tetragonal TaO2F (tantalum dioxyfluoride) [P42/mmc] by DFT-PBE → calculated band gap 2.17 eV [experiment: TaO2F (perovskite-type with empty A site, Pm-3m): band gap 4.1 eV (powder, diffuse reflectance)]
monoclinic ordered Mg0.5Zn0.5O [Pm] by HSE06@PBE → calculated band gap 3.97 eV [experiment: Mg0.5Zn0.5O (alloy, P63mc): band gap 4.5 eV (film)]
ordered ZrSe1.5S0.5, freestanding sheet by PBE0@PBE → calculated band gap 1.96 eV
zinc-blende ZnSe [F-43m] by HSE06@PBE → calculated band gap 2.37 eV [experiment: band gap 2.58 eV (298 K, direct)]
Hf3Zr2N5 [Immm], -4.5% uniaxial strain along [010] by rev-vdW-DF2 → calculated band gap 0.00 eV
h-boron nitride by GW (G0W0@PBE) → calculated band gap 5.12 eV [experiment: band gap 5.8 eV (hexagonal, direct)]
monoclinic AgCuAl [C2/m], +3% biaxial strain in the (001) plane, other dimensions held by DFT-PBEsol → calculated band gap 0.00 eV
2H-WSSe by DFT-PBE → calculated band gap 0.81 eV [experiment: WSSe (P3m1): optical gap 1.9 eV (film, 1 layer, 0 K, photoluminescence)]